AlGa2PAs2 (space group #119), +1% [100] uniaxial strain
functional: r2SCAN meta-GGA
cell parameter along the c axis: 16.73 Å
volumetric mass density: 4.356 g/cm³
mean nearest-neighbour distance: 2.417 Å
shortest bond length from P to its first coordination sphere: 2.387 Å
first-shell P bond distance (max.): 2.396 Å
average transverse strain: -0.228 %

B4PAs2Sb (space group R3m), +0.5% biaxial strain in the (11-20) plane
functional: HSE06 hybrid DFT
lowest zone-centre optic mode frequency (negative when imaginary): 95.63 cm^-1

Hf4AuGa (space group #97)
functional: HSE06 hybrid DFT
calculated band gap: 0.00 eV

TiNiGe (space group #187), constrained to the TiIrGe lattice
functional: r2SCAN meta-GGA
D(E) averaged from about 0.2 eV below to about 0.2 eV above EF: 0.600 states/eV per atom
average electron speed at the Fermi level: 2.740 10⁵ m/s
spin polarization around the Fermi energy: -13.42 %

Ca2RhAuN (space group #123)
functional: PET-OMat-S (machine-learned potential)
lowest zone-centre optic mode frequency (negative when imaginary): 55.71 cm^-1

Ni2PtFe (space group P4/mmm)
functional: EAM (force field)
max. Γ phonon freq. (computed cell): 281.1 cm^-1
mixing energy relative to Ni3Fe and Pt3Fe in the Pm-3m structure: -62.30 meV per atom

Zn6HgS6Se (space group #160)
functional: Hartree-Fock
calculated band gap: 8.02 eV

FePtNi (space group #107), (110)-plane biaxial strain: +2.4%
functional: r2SCAN meta-GGA
lowest zone-centre optic mode frequency (negative when imaginary): 106.1 cm^-1

CaIn2GaAl (space group #119)
functional: PBEsol+D3(BJ)
D(E) averaged from about 0.2 eV below to about 0.2 eV above EF: 0.269 states/eV per atom

LiHfNO (space group #59), constrained to the LiTiNO lattice
functional: AM05
calculated band gap: 1.05 eV

NaInO2 (space group I-42d)
functional: HSE06 hybrid DFT
calculated band gap: 2.90 eV
experiment: NaInO2 (layered structure): band gap 3.9 eV

Ba4Hf3SnO12 (space group P4/mmm)
functional: r2SCAN meta-GGA
volumetric mass density: 8.012 g/cm³
mean nearest-neighbour distance: 2.249 Å
lattice constant a: 4.171 Å
cell parameter along the c axis: 16.62 Å
average Sn-site bond length (4 nearest neighbors): 2.067 Å

RhNi2Al3 (space group #164)
functional: HSE06 hybrid DFT
lowest zone-centre optic mode frequency (negative when imaginary): 132.5 cm^-1

V5Pb (space group #65)
functional: r2SCAN meta-GGA
formation energy from the elements: 0.12 eV/atom

ZrSe2Cl2 (space group #12)
functional: rev-vdW-DF2
harmonic average of the effective mass of holes over crystal directions: 1.031 m_e

CsRbAu2Br2F4 (space group #8)
functional: HSE06 hybrid DFT
remark: doubtful
harmonic average of the effective mass of holes over crystal directions: 2.806 m_e

BeCdSeTe (space group #25), under uniaxial strain of +1.5% in the [001] direction, other dimensions fixed
functional: r2SCAN meta-GGA
ΔE vs. the undeformed cell: 1.356 meV per atom
axial stress under uniaxial loading (tensile positive): 1.278 GPa

NiZn2 (space group P-3m1)
functional: PET-OMat-S (machine-learned potential)
lowest zone-centre optic mode frequency (negative when imaginary): 92.39 cm^-1

Cr2InGaO6 (space group #6)
functional: WC
D(E) averaged from about 0.2 eV below to about 0.2 eV above EF: 0.086 states/eV per atom
spin polarization around the Fermi energy: 91.87 %
maximum spin magnetic moment on a single atom: 2.838 μB

La4TeSe3At4 (space group #8)
functional: PET-MAD-S 1.6+D3(BJ) (machine-learned potential)
K0: 17 GPa

InGa3P2Bi2 (space group #38)
functional: SevenNet-0 (machine-learned potential)
remark: doubtful: it relaxed to a cell whose proportions differ from the given one's by over 8%
lowest zone-centre optic mode frequency (negative when imaginary): 32.53 cm^-1

yttrium indium oxide (space group #62)
functional: HISS+SOC
volume per atom: 12.7 A^3/atom
experiment: YInO3 (P63cm): volume 13.86 Å³/atom (diffraction)

magnesium silicide (space group #225), pressurized to 6 GPa
functional: HSE06 hybrid DFT
volume per atom: 19.4 A^3/atom
experiment: Mg2Si (Fm-3m) at ambient pressure: volume 21.22 Å³/atom (diffraction)

Na3LiB2F10 (space group #12)
functional: r2SCAN meta-GGA
max. Γ phonon freq. (computed cell): 1089 cm^-1

CsLiGeF6 (space group #149)
functional: PET-MAD-S 1.6 (machine-learned potential)
volume per atom: 16.6 A^3/atom

InGa2Al2P5 (space group #119)
functional: r2SCAN meta-GGA
remark: without LO-TO splitting
top zone-centre optical mode: 455 cm^-1

CaLaCuGa (space group #216)
functional: HSE06 hybrid DFT
formation energy from the elements: -0.36 eV/atom

Y3ZnNiCuAl3 (space group #174)
functional: MS0
remark: doubtful: it relaxed to a cell whose proportions differ from the given one's by over 8%
volume per atom: 19.1 A^3/atom

Ti6HfSiC4 (space group #187), constrained to the Ti6AlSiC4 lattice
functional: DFT (PBEsol)
bulk resistivity at room temperature: 31.6 μΩ·cm

zinc-blende beryllium telluride, (111)-plane biaxial strain: +1%
functional: DD-PBE0
calculated direct band gap: 4.289 eV
experiment: unstrained BeTe (zinc blende, F-43m): smallest direct gap 4.1 eV (300 K, optical reflection)

Ni2GeS4 (space group I-42m)
functional: TM
remark: doubtful: a missing or small moment may come from starting with too little spin, or none
D(E) averaged from about 0.2 eV below to about 0.2 eV above EF: 0.812 states/eV per atom

K2ZrBr5I (space group I4mm)
functional: GW (G0W0@PBE)
calculated direct band gap: 4.533 eV